First-principles data

Q: What does HSE06@PBE give for CsAuBr₂Cl (space group Cm) (+2% biaxial strain in the (100) plane, other dimensions held)?
A: The calculated Eg (direct) is 0.975 eV.

Task: estimate the HSE06@PBE result for In₂AlAs₃ (space group Pm) (+1.2% uniaxial strain along [100]).
Answer: calculated Eg (direct) 0.899 eV

In experiments on unstrained AlN (adamantine, P63mc), the band gap is 6.2 eV (300 K).
Task: estimate the GW (G0W0 from PBE) result for wurtzite AlN (space group P63mc) (-1.5% biaxial strain in the (0001) plane, other dimensions held).
Answer: calculated Eg (direct) 5.885 eV

In the lab, ZrO2 (monoclinic, P21/c) shows a smallest direct gap of 5.3 eV (electron energy loss spectroscopy).
Q: What does PBE0@PBE give for polar orthorhombic zirconium dioxide?
A: The calculated Eg (direct) is 6.755 eV.

Measurements on SiO2 (P42/mnm) find an optical gap of 8.75 eV (single crystal, 290 K, optical absorption threshold).
Task: estimate the HSE03 result for α-quartz silica (space group P3₂21).
Answer: calculated Eg (direct) 7.672 eV

Q: What does LDA give for YSc2Ga2N5 (space group I4mm) (remark: doubtful: the gap is so narrow that the bands may be crossed or inverted)?
A: The calculated Eg (direct) is 0.292 eV.

In experiments on unstrained Ga2S3 (monoclinic, Cc), the band gap is 3.05 eV (single crystal, 300 K, thermoreflectance).
Task: estimate the PBE result for monoclinic gallium(III) sulfide (space group Cc) (+4.5% shear strain between [100] and [010]).
Answer: calculated Eg (direct) 1.584 eV

Q: What does PBE0@PBE give for zinc-blende BeS (space group F-43m) (-3% uniaxial strain along [001], other dimensions held)?
A: The calculated Eg (direct) is 7.453 eV.